cubic Laves phase EuIr2: calculated and measured properties

Lattice constant a
- expt.: 7.566 Å (C15 Laves phase (Cu2Mg type))
- expt.: 7.565 Å (X-ray diffraction)
- calculated, GGA-PBEsol: 7.55 Å

Band gap
- expt.: 0 eV (a metal, no gap)
- calculated, mBEEF: 0.00 eV
- calculated, HSE: 0.00 eV
- calculated, GGA-PBEsol: 0.00 eV
- calculated, GGA-PBE: 0.00 eV
- calculated, r²SCAN: 0.00 eV
- calculated, WC: 0.00 eV